Simulation summary

Ti3NiRh2 in P4/mmm, #123 by DFT-HSE06 -> heat of formation -0.70 eV/atom
rock-salt radium selenide by SCAN+rVV10 -> V/N 39.3 Å3/atom
Na2ZrSe3 in C2/m by DFT-r2SCAN -> V/N 24.0 Å3/atom; vs experiment: volume = 23.81 Å³/atom (diffraction)
BaCdPt2Al in I-4m2, #119, on the lattice of BaCdPt2In by DFT-PBEsol (remark: doubtful: it relaxed to a cell whose proportions differ from the given one's by over 8%) -> density of states N(E) averaged over approximately EF ± 0.2 eV 0.473 states/eV per atom
Sr3Ti2SnO9 in P-3m1, #164, -1.2% uniaxial strain along [11-20] by DFT-r2SCAN -> average transverse strain 0.307 %
IrCd2 in Fm-3m, #225, on the lattice of IrIn2 by DFT-r2SCAN -> mean distance to the closest neighbouring atom 2.754 angstrom, mean Cd-site bond distance (CN = 4) 2.754 angstrom
Al2AsSb in R3m, #160, +1% uniaxial strain along [11-20] by DFT-r2SCAN -> average transverse strain -0.239 %
V2WGe2Si4 in C222, #21 by PET-MAD-S 1.6 (machine-learned potential) -> V/N 13.3 Å3/atom